How well do first-principles methods describe KSc(SeO3)2 (Pnma)?

Band gap
- calculated, DFT (r2SCAN): 4.30 eV
- calculated, hybrid DFT (HSE06): 5.37 eV
- measured: 5.4 eV (optical gap, 298 K, UV-vis diffuse reflectance)